Computed values

* HfAuCoZn (F-43m): PBEsol+DMFT (remark: not the ground state) calculated E_gap 0.00 eV
* MnRh2Al (Fm-3m, no. 225): PBEsol atomic volume 13.2 A^3/atom
* Ra4AsP3H4 (R3m): PBEsol (remark: doubtful) average electronic part of the relative permittivity 7.162, orientationally averaged refractive index in the long-wavelength limit 2.676
* AgSbS (C2/m, no. 12), at 1.5 GPa: SCAN+rVV10 atomic volume 22.6 A^3/atom
* BaCaOsO6 (P3, no. 143): PBEsol G_VRH 36.87 GPa, isotropic Young's modulus in the Voigt–Reuss–Hill (VRH) scheme 95.65 GPa, largest normal-mode wavenumber at the simulation cell's Brillouin-zone center 794.1 1/cm, enthalpy of mixing ΔH_mix from the P-3 end members Ca2OsO6 and Ba2OsO6 35.02 meV atom⁻¹, Voigt-Reuss-Hill Poisson ratio ν_VRH 0.297, isotropic aggregate V_P 4.394 km/s
* NbRuMo (P3m1, no. 156): LDA N(E) within ~0.2 eV of E_F 1.202 states/eV per atom, mean carrier speed at the Fermi energy 3.894 10⁵ m/s
* Mn2NiSi (P4/mmm, no. 123): PBEsol+DMFT calculated E_gap 0.00 eV
* CaLa2Cd3 (P4/mmm): PBEsol lowest zone-centre optic mode frequency (negative when imaginary) 58.14 1/cm
* RhCuAl4 (P3m1, no. 156): WC N(E) within ~0.2 eV of E_F 0.408 states/eV per atom
* Ag2InGaTe4 (I-4, no. 82), at 8 GPa: rev-vdW-DF2 (remark: doubtful: the pseudopotential, basis or grid may have caused an error) lowest zone-centre optic mode frequency (negative when imaginary) -50.79 1/cm
* rock-salt aluminum nitride, at 20 GPa: r2SCAN atomic volume 7.7 A^3/atom [measured: AlN (P63mc) at ambient pressure: volume = 10.43 Å³/atom (diffraction)]
* YZr3Al8 (P3m1, no. 156): r²SCAN+D3(BJ) formation energy per atom -0.59 eV per atom
* K2HgSe (Fm-3m): mBEEF atomic volume 32.7 A^3/atom
* Ta2Si3C5 (P3m1, no. 156), uniaxial [0001] strain of -0.75%: PBEsol lowest zone-centre optic mode frequency (negative when imaginary) 57.52 1/cm
* Ni10SnSi (C2/m, no. 12): PBEsol bulk modulus B 216 GPa
* Hf4Al2Si3Ge (Cm, no. 8): r2SCAN ρ 9.117 g/cm3, average distance from each atom to its closest neighbor 2.566 angstrom, lattice constant a 6.833 angstrom, unit-cell parameter b 7.764 angstrom, unit cell dimension c 6.833 angstrom, interaxial angle β in the conventional cell 111.7 degrees